First-principles data

Task: estimate the r2SCAN result for tetragonal ordered Ba0.75Ca0.25Te in P4/mmm, #123 (remark: without LO-TO splitting).
Answer: ω_max(Γ) 155 1/cm

Task: estimate the r2SCAN+D4 result for cubic BeCd3S4 in P-43m, #215.
Answer: mean electronic dielectric constant ε∞ 5.428, orientationally averaged refractive index in the long-wavelength limit 2.330 and optical birefringence (extraordinary minus ordinary) 0.000

Q: What does r2SCAN give for orthorhombic InGa2NAs2 in Imm2, #44 (shear strain of +3.38% between the [100] and [001] directions)?
A: The average DOS within approximately ±0.2 eV of the Fermi level is 0.044 states/eV per atom, the E(ε) − E(0) is 4.025 meV/atom and the stress in shear is 1.908 GPa.

Task: estimate the PBEsol result for rhombohedral In4Ga3P3As4 in R3m, #160.
Answer: C44 30.30 GPa, Poisson's ratio from the Hill-averaged bulk and shear moduli 0.277, empirical-model Hv 5.097 GPa, polycrystalline P-wave velocity 4.630 km/s, polycrystalline transverse sound velocity 2.570 km/s and elastic Debye temperature θD 292.9 K

Q: What does PET-OMat-S (machine-learned potential) give for hexagonal Mg3Sc3Au2 in P-62m, #189?
A: The B0 is 67 GPa.

Task: estimate the r2SCAN result for CsRbMg2P2 in P4mm.
Answer: orientationally averaged effective hole mass (harmonic average) 0.804 m_0

Q: What does SevenNet-0 (machine-learned potential) give for hexagonal CsAgTe in P63/mmc, #194?
A: The formation energy is -0.72 eV atom⁻¹.

Task: estimate the MS2 result for tetragonal ordered Cs0.5Rb0.5LiS in P4mm, #99.
Answer: calculated smallest direct gap 3.338 eV

Task: estimate the r2SCAN result for CoAuBi3 in P21/m (-1% biaxial strain in the (001) plane).
Answer: a-axis lattice constant 7.690 angstrom, b lattice parameter 4.005 angstrom, unit cell dimension c 8.090 angstrom, volumetric mass density 11.90 g/cc, average nearest-neighbour interatomic distance 2.721 angstrom and shortest Bi–neighbor distance in the first coordination shell 2.688 angstrom

Task: estimate the PBEsol result for tetragonal TaHf2W3 in P4/mmm, #123.
Answer: average DOS within approximately ±0.2 eV of the Fermi level 1.263 states/eV per atom, Voigt–Reuss–Hill shear modulus 65.78 GPa, E_VRH 178.3 GPa, C11 284.6 GPa, C12 172.4 GPa and C13 164.6 GPa

Task: estimate the HSE06 result for NaAgS in Cmme.
Answer: calculated band gap 3.14 eV

Task: estimate the PET-OMat-S (machine-learned potential) result for rhombohedral ordered Ga0.5Al0.5N in R3m, #160 (-1% strain applied along the [11-20] axis).
Answer: E(ε) − E(0) 1.003 meV/atom and applied uniaxial stress (σ > 0 for tension) -2.971 GPa

Task: estimate the SevenNet-l3i5 (machine-learned potential) result for tetragonal MgAu2SnTe4 in I-4, #82 (remark: without LO-TO splitting).
Answer: ω_max(Γ) 232 1/cm

Task: estimate the HSE06 result for rhombohedral ordered GaP0.2As0.2Sb0.6 in R3m, #160 ((10-10) biaxial strain, ε = -0.8%).
Answer: average volume per atom 25.6 A^3/atom

Task: estimate the PET-OMAD-S (machine-learned potential) result for tetragonal cadmium oxide in P42/mnm, #136.
Answer: C44 14.11 GPa and Poisson's ratio from the Hill-averaged bulk and shear moduli 0.420

Task: estimate the PBEsol result for cubic NiAlGe in F-43m, #216 (+2.4% strain applied along the [110] axis).
Answer: minimum optical phonon frequency ω_min at the Γ point (imaginary modes negative) 199.9 1/cm

Task: estimate the optPBE-vdW result for orthorhombic P2Te5 in Fdd2, #43 (remark: doubtful: it relaxed to a cell whose proportions differ from the given one's by over 8%).
Answer: formation energy 0.19 eV atom⁻¹

Task: estimate the r2SCAN result for hexagonal Mn3Ge in P63/mmc (-2.4% biaxial strain in the (11-20) plane) (remark: without LO-TO splitting).
Answer: ω_max(Γ) 289 1/cm

Task: estimate the r2SCAN+SOC result for ZrTiSi in Fmmm.
Answer: average DOS within approximately ±0.2 eV of the Fermi level 0.585 states/eV per atom

Q: What does r2SCAN+rVV10 give for hexagonal Ru5Ni in P-6m2, #187 (+1.2% strain applied along the [1-100] axis)?
A: The average DOS within approximately ±0.2 eV of the Fermi level is 0.910 states/eV per atom, the E(ε) − E(0) is 2.627 meV/atom and the applied uniaxial stress (σ > 0 for tension) is 5.438 GPa.

Q: What does r2SCAN-L give for hexagonal NaInSe2 in P-6m2, #187?
A: The average volume per atom is 26.2 A^3/atom.
Measurements on NaInSe2 (R-3m) find a volume of 23.79 Å³/atom (diffraction).

Task: estimate the MACE-MPA-0 (machine-learned potential) result for NbMo4Pt2Cu in P-4m2.
Answer: B0 226 GPa

Q: What does HSE06 give for tetragonal ordered In0.5Al0.5P in I-42d, #122 ((001) biaxial strain, ε = +1.5%)?
A: The calculated band gap is 2.18 eV.
In experiments on In0.5Al0.5P (alloy, F-43m), the smallest direct gap is 2.61 eV (film, 6e+17 carriers per cm³, p-type cladding layer in laser structure, photoreflectance).

Q: What does r2SCAN+rVV10 give for ε-molybdenum(VI) oxide ((001) biaxial strain, ε = +1.5%) (remark: without LO-TO splitting)?
A: The ω_max(Γ) is 1043 1/cm.
Measurements on unstrained MoO3 (Pnma) find a highest zone-centre phonon of 996 cm⁻¹ (298 K, b_u Mo-O1 stretch, infrared spectroscopy).

Q: What does HISS give for tetragonal ordered MnRu2Al1.5In1.5 in I4/mmm, #139 (using the Mn2Fe4Al3In3 cell parameters)?
A: The calculated band gap is 0.00 eV.

Q: What does HSE06+D3(BJ) give for SO2 in P212121?
A: The average volume per atom is 18.1 A^3/atom.
In the lab, SO2 (Aea2) shows a volume of 18.45 Å³/atom (143 K, diffraction).

Q: What does PBEsol give for triclinic CsKBi2O5 in P1, #1?
A: The me* is 1.28 m_0.

Q: What does r2SCAN give for CrMoSi4C6 in P3m1?
A: The average DOS within approximately ±0.4 eV of the Fermi level is 0.199 states/eV per atom, the DOS spin polarization near EF is 13.86 % and the largest on-site spin moment is 1.953 μ_B.

Task: estimate the PET-OMat-S (machine-learned potential) result for Nb2Mo4CuPt in Pmmm.
Answer: average volume per atom 15.9 A^3/atom

Task: estimate the PBEsol result for hexagonal tin in P-62m, #189.
Answer: average volume per atom 26.3 A^3/atom
Measurements on Sn (I41/amd) find a volume of 27.05 Å³/atom (diffraction).

Task: estimate the HSE06+D3 result for orthorhombic Sn3ZnO4 in Amm2, #38 ((001) biaxial strain, ε = -1%).
Answer: calculated band gap 1.23 eV

Task: estimate the r2SCAN result for BaCu2 in P6/mmm.
Answer: average DOS within approximately ±0.2 eV of the Fermi level 0.422 states/eV per atom and average Fermi velocity 5.340 10⁵ m/s